Simulation summary

Task: estimate the r2SCAN meta-GGA result for the (001) face of nickel beryllium germanide Ni17BeGe6 (space group P4/nmm, no. 129) (no spin).
Answer: surface formation energy 2.24 J/m²

Q: What does r2SCANh, of the electrons alone, at long wavelengths give for ScSbS3 (space group Pnma, no. 62)?
A: The refractive index anisotropy (Δn) is 0.083 and the refractive index n is 2.937.

Task: estimate the ensemble Monte Carlo (on r2SCAN's valleys corrected by HSE06) result for the magnesium indium aluminum sulfide MgInAlS4 (space group R3m, no. 160) (bands: hse06, direction: fastest, kelvin: 300, field: 100, length: 50).
Answer: electron peak velocity v_peak 1.63 10⁷ cm/s, electric field to reach 90% of the maximum electron drift velocity 100 kV/cm, field E_peak of maximum electron drift velocity 140 kV/cm, electron velocity roll-off from the peak field Ep to 2E_p 24 %, electron drift velocity at 100 kV/cm 1.43 10⁷ cm/s and average energy per electron in an electric field of 100 kV/cm 0.112 eV

Q: What does r2SCAN+rVV10 give for the (01-18) surface of WB2S4 (space group R3m) (remark: may be polar)?
A: The surface formation energy is 1.01 J/m².

Task: estimate the r2SCAN+rVV10 result for the lithium telluride Li4Te (space group R-3m, no. 166).
Answer: formation enthalpy -0.62 eV atom⁻¹

Task: estimate the r2SCAN meta-GGA result for intermetallic Mn3CoPd2 (space group P-3m1, no. 164).
Answer: maximum magnetic moment on an individual atom 3.91 μ_B, Js 1.95 T, magnitude of the spin polarization at the Fermi level 34 % and E(lowest non-FM order) − E(FM) 79 meV per magnetic atom

Q: What does r2SCAN meta-GGA give for Ta2BN (space group Cmcm)?
A: The mass per unit volume is 14.73 g/cm3, the energy above the convex hull of competing phases is 101 meV/atom, the atomization energy per atom is 7.74 eV atom⁻¹ and the DOS(EF) is 0.23 per eV per atom.

Task: estimate the r2SCAN meta-GGA result for HfTl2Si3O9 (space group P63/m, no. 176).
Answer: mass per unit volume 6.24 g/cm3, energy above the convex hull of competing phases -20 meV/atom and atomization energy per atom 6.13 eV atom⁻¹

Task: estimate the rev-vdW-DF2 result for scandium(III) telluride (space group P2/m, no. 10).
Answer: net magnetic moment μ 0.00 Bohr magnetons per atom

Q: What does rev-vdW-DF2 give for the magnesium titanium sulfide Mg2TiS4 (space group Imma, no. 74)?
A: The net magnetic moment μ is 0.00 Bohr magnetons per atom.

In the lab, ZnS (F-43m) shows a bulk modulus of 77.6 GPa (zincblende).
Task: estimate the r2SCAN+rVV10 result for zinc-blende ZnS (space group F-43m, no. 216).
Answer: compression modulus 81 GPa

Q: What does HSEsol give for phosphorus (space group Cmc21, no. 36)?
A: The net magnetic moment μ is 0.00 Bohr magnetons per atom.

Q: What does r2SCAN meta-GGA give for MgPd2Ag (space group I4/mmm) (spin-orbit: if heavy)?
A: The electrical resistivity due to phonon scattering at room temperature in the direction of highest conductivity (r²SCAN plus any spin-orbit coupling correction) is 2.48 μΩ cm, the maximum-to-minimum directional resistivity ratio from r2SCAN with any spin-orbit coupling correction is 1.46, the electrical resistivity due to phonon scattering at 77 K in the Ziman approximation, using r2SCAN with any correction for spin-orbit interaction is 0.56 μΩ cm, the temperature coefficient of the phonon-limited resistivity at room temperature (r2SCAN, with any spin-orbit correction) is 0.356 % per K, the electron mean free time in the Drude model at room temperature is 36.8 fs and the plasma energy ħω_p (r2SCAN) is 6.51 eV.

Q: What does r2SCAN meta-GGA give for the yttrium aluminum nitride YAl3N4 (space group P63mc, no. 186)?
A: The shear elastic modulus is 70 GPa and the elastic modulus (E) is 186 GPa.

Task: estimate the r2SCAN meta-GGA result for the rubidium copper hafnium sulfide RbCuHfS3 (space group Cmcm, no. 63).
Answer: cell volume per atom 22.4 Å3/atom

Q: What does r2SCAN+rVV10 give for the strontium cerium sulfide Sr2CeS4 (space group Pbam, no. 55)?
A: The cell volume per atom is 26.7 Å3/atom.

Q: What does r2SCAN meta-GGA give for a BePt6RhTiSi(100) slab (space group Imm2, no. 44)?
A: The WF is 5.03 eV.

Q: What does r2SCAN meta-GGA give for intermetallic Re8OsPt (space group P21/m, no. 11)?
A: The reflectance at a wavelength of 58.4 nm from time-dependent density functional theory is 45.5 %, the reflectance at a wavelength of 30.4 nm from time-dependent density functional theory is 0.46 %, the absorption length at 58.4 nm (TDDFT) is 3.9 nm and the absorption length at 30.4 nm (TDDFT) is 29.3 nm.

Q: What does r2SCAN meta-GGA give for intermetallic ScIrAl (space group Cmcm, no. 63)?
A: The shear elastic modulus is 62 GPa and the elastic modulus (E) is 163 GPa.

Task: estimate the HSE06 hybrid DFT result for YPS (space group Pnma, no. 62).
Answer: calculated minimum direct energy gap 0.88 eV, mass per unit volume 4.26 g/cm3 and energy above the convex hull of competing phases -37 meV/atom

Task: estimate the r2SCAN meta-GGA result for intermetallic ScZr3MoTc7 (space group Pmm2, no. 25).
Answer: shear elastic modulus 92 GPa and elastic modulus (E) 239 GPa

Measurements on TiS2 (C2/m) find a volume of 39.12 Å³/atom (diffraction).
Task: estimate the rev-vdW-DF2 result for TiS2 (space group Cmce).
Answer: cell volume per atom 19.5 Å3/atom

Task: estimate the TASK result for Cu3PSe2S2 (space group Pmn21, no. 31).
Answer: calculated difference between the minimum direct gap and the fundamental gap with the TASK functional 0.05 eV

Q: What does r2SCAN meta-GGA give for Li4Au2InSn (space group R3m)?
A: The compression modulus is 63 GPa.

Task: estimate the DFT (PBEsol) result for Pd4BH2 (space group Cmmm).
Answer: logarithmic average phonon frequency ω_log 16.4 meV, λL (clean limit) 45 nm, superconducting coherence length in the clean limit 3087 nm and twice the first moment of the Eliashberg function α²F(ω) 1094 meV²

Q: What does r2SCAN+U give for a layered lithium cobalt oxide(10-14) slab (space group R-3m, no. 166) (no spin)?
A: The surface formation energy is 1.43 J/m².

Task: estimate the r2SCAN meta-GGA result for intermetallic Fe8Co3Au (space group P4/mmm, no. 123).
Answer: mass per unit volume 9.38 g/cm3, energy above the convex hull of competing phases 71 meV/atom, atomization energy per atom 4.63 eV atom⁻¹ and DOS(EF) 0.46 per eV per atom

Task: estimate the strained cells' stresses (r2SCAN) result for AuBeAgSiTe4 (space group I-4, no. 82) (temperature: 600, bands: hse06, carriers: electrons, doping: 19).
Answer: input longitudinal modulus for the AMSET calculation 84 GPa

Experiment gives CaGa2 (P63/mmc) a formation enthalpy of -116 kJ/mol (give or take 0.05, at 298 K, by liquid-gallium solution calorimetry).
Task: estimate the DFT (PBEsol) result for intermetallic CaGa2 (space group P6/mmm, no. 191).
Answer: formation enthalpy -0.51 eV atom⁻¹

Task: estimate the DFT (PBEsol) result for intermetallic Li2AuSn (space group F-43m, no. 216) (wavelength: 633, thickness: 10).
Answer: reflectance contrast between polarisations at 633 nm 0 points

Task: estimate the r2SCAN meta-GGA result for BeIn2Te4 (space group I-4).
Answer: calculated electronic band gap 1.40 eV

Q: What does r2SCAN with the coupling to phonons give for Zr2BSe (space group R-3m, no. 166) (spin-orbit: if heavy)?
A: The Sommerfeld coefficient γ (r2SCAN, SOC-corrected where applicable) is 4.16 mJ/(mol K²).